Benchmark for rock-salt KBr (Fm-3m)

Transverse speed of sound
- calculated, optB88-vdW: 1.78 km/s
- calculated, TPSS: 1.659 km/s
- calculated, BEEF-vdW: 1.78 km/s
- calculated, LAK: 1.86 km/s
- calculated, AM05: 1.67 km/s
- calculated, rev-vdW-DF2: 1.77 km/s
- calculated, RPBE: 1.64 km/s
- calculated, PBE: 1.694 km/s
- calculated, SevenNet-0+D3(BJ) (machine-learned potential): 1.863 km/s
- calculated, revTPSS: 1.68 km/s
- calculated, LDA: 1.78 km/s
- calculated, vdW-DF2: 1.8 km/s
- calculated, PBEsol: 1.705 km/s
- calculated, r2SCAN: 1.779 km/s
- expt.: 1.7 km/s (at 298 K)

Electron mass
- calculated, WC: 0.375 m_e
- calculated, rSCAN: 0.379 m_e
- calculated, PBE+D3: 0.391 m_e
- calculated, LDA: 0.357 m_e
- calculated, PBE+D3(BJ): 0.38 m_e
- calculated, optB88-vdW: 0.383 m_e
- calculated, GLLB-SC: 0.435 m_e
- calculated, PBE+D3(BJ)+SOC: 0.391 m_e
- calculated, r2SCAN: 0.389 m_e
- calculated, PBE: 0.391 m_e
- calculated, PBEsol: 0.371 m_e
- calculated, r2SCAN+rVV10: 0.39 m_e
- calculated, PBE+SOC: 0.378 m_e
- calculated, SCAN: 0.386 m_e
- expt.: 0.7 m_e (polaron mass, cyclotron resonance)
- expt.: 0.71 m_e (rock salt, polaron mass)

Thermal expansion at 300 K
- calculated, LDA: 31.5 10⁻⁶/K
- calculated, PBE: 43.59 10⁻⁶/K
- calculated, PBEsol: 39.66 10⁻⁶/K
- calculated, PET-OMAD-S (machine-learned potential): 42.36 10⁻⁶/K
- calculated, r2SCAN: 35.27 10⁻⁶/K
- expt.: 43 10⁻⁶/K (cubic, single crystal)
- expt.: 38.5 10⁻⁶/K (rocksalt)
- expt.: 42 10⁻⁶/K (rock-salt)
- expt.: 38.4 10⁻⁶/K (single crystal, 300 K)